Calculated properties

Compound	Space group	System	Theory	Remark	Result	expt.
tetragonal GeScInSe4	I-4m2	-	DFT-PBEsol	-	calculated band gap 0.00 eV	-
orthorhombic KRbAu2O4	Amm2	(001) plane strained biaxially by -2%	HSE06@PBE	-	calculated smallest direct gap 3.774 eV	-
GaSbSe2Te	-	freestanding sheet, isotropic in-plane strain of +3%	DFT-PBE	-	lowest optical phonon at the zone centre (negative if imaginary) -36.12 cm⁻¹	-
Ni4SiGe3	R3	-	DFT-r2SCAN	doubtful: it includes the strain energy of another functional's geometry	energy of formation -0.13 eV/atom	-
trigonal NiCuSn2	P-3m1	in the unit cell of AuCuSn2	DFT-PBEsol	-	density of states within about 0.2 eV of the Fermi level 0.527 states/eV per atom; mean Fermi velocity 7.057 10⁵ m/s	-
orthorhombic RbVFeO6	Imma	-	DFT (LDA)	-	net moment 0.24 μB/atom	-
Ba2ZrSnO6	Fm-3m	+0.75% uniaxial strain along [111]	RPBE	-	mean electron mass 0.45 m_e	-
cubic Ac2ZnSn	Fm-3m	-	DFT-PBEsol	-	bulk modulus 49 GPa	-
trigonal CdMn2SiO6	P-3m1	-	DFT-PBE	not the ground state	largest spin moment on one atom 2.988 μB	-
TaW3S8	P-6m2	-	GFN1-xTB (tight binding)	-	density of states within about 0.4 eV of the Fermi level 0.255 states/eV per atom; shear modulus (Hill average) 30.00 GPa; Young's modulus (Hill average) 77.52 GPa; elastic constant C11 190.8 GPa; elastic constant C12 42.81 GPa; elastic constant C13 14.31 GPa	-
cubic InC	Fm-3m	in the unit cell of InN	DFT-r2SCAN	-	density of states within about 0.2 eV of the Fermi level 0.474 states/eV per atom; mean Fermi velocity 8.385 10⁵ m/s; shear modulus (Hill average) 80.45 GPa; Young's modulus (Hill average) 213.6 GPa; elastic constant C11 358.7 GPa; elastic constant C12 129.8 GPa	-
trigonal MgCd2BeS4	P3m1	-	PET-OMat-S (machine-learned potential)	-	volume 22.4 Å³/atom	-
rhombohedral HgMgSeTe	R3m	-	DFT-PBEsol	-	lowest optical phonon at the zone centre (negative if imaginary) 29.75 cm⁻¹	-
orthorhombic InGaAlSb3	Imm2	+1% strain applied along the [001] axis	PET-MAD-S 1.6 (machine-learned potential)	-	volume 31.2 Å³/atom	-
trigonal Cu4In3GaO8	P-3m1	-	PW91	doubtful: it includes the strain energy of another functional's geometry	energy of formation -1.16 eV/atom	-
monoclinic Mo4Se3Te5	Pm	+2% strain applied along the [010] axis	rVV10	-	energy relative to the unstrained cell 2.564 meV/atom; uniaxial stress, positive in tension 1.576 GPa	-
cubic Rb3Bi	-	-0.75% strain applied along the [111] axis	SCAN	-	volume 44.9 Å³/atom	-
Ba3PbMn4O12	P-3m1	-	PET-OMat-S (machine-learned potential)	not the ground state	volume 13.2 Å³/atom	-
tetragonal HfZrN2	P4/mmm	-	DFT-PBE	-	energy of formation -1.75 eV/atom	-
orthorhombic In4Ga4As3Sb5	Pmm2	-	TPSS	doubtful: it includes the strain energy of another functional's geometry	energy of formation -0.12 eV/atom	-
monoclinic Sn3Ge	C2/m	+1.5% strain applied along the [100] axis	DFT-PBE	-	density of states within about 0.2 eV of the Fermi level 0.453 states/eV per atom	-
tetragonal LiOH	P4/nmm	-	PBE0	-	calculated band gap 6.89 eV	-
InGaNSb	R3m	-	PW91	-	volume 23.0 Å³/atom	-
tetragonal AlGaAs2	P4/mmm	-	DFT-r2SCAN	-	energy of formation -0.15 eV/atom	-
NaCl-type SnP	-	+1.5% strain applied along the [001] axis	PET-MAD-S 1.6 (machine-learned potential)	-	volume 21.6 Å³/atom	-
anatase HfO2	I41/amd	-	DFT-r2SCAN	-	calculated smallest direct gap 5.229 eV	HfO2 (monoclinic, P21/c): smallest direct gap 5.61 eV (powder, 300 K, diffuse reflectance)
rhombohedral ScAlO3	R3c	biaxially strained by +3% in the (0001) plane, cell otherwise fixed	rigid-ion Morse (force field)	-	lowest optical phonon at the zone centre (negative if imaginary) 171.9 cm⁻¹	-
cubic CsRbSnI6	F-43m	-	DFT-PBEsol	without LO-TO splitting	top optical phonon 158 cm-1	-
CoAg	P-6m2	-	DFT-PBEsol	-	volume 13.8 Å³/atom	-
cubic CoFe2O4	Fd-3m	-	PBE+U	-	largest spin moment on one atom 4.210 μB	-
RuRhGa2	Fm-3m	-	DFT-PBEsol	-	elastic constant C44 106.4 GPa; Poisson's ratio (Hill average) 0.295; longitudinal speed of sound in a polycrystal 5.838 km/s; transverse speed of sound in a polycrystal 3.149 km/s; elastic Debye temperature 441.1 K	-
Ge5Si9	Cm	-	Tersoff (force field)	without LO-TO splitting	top optical phonon 523 cm-1	-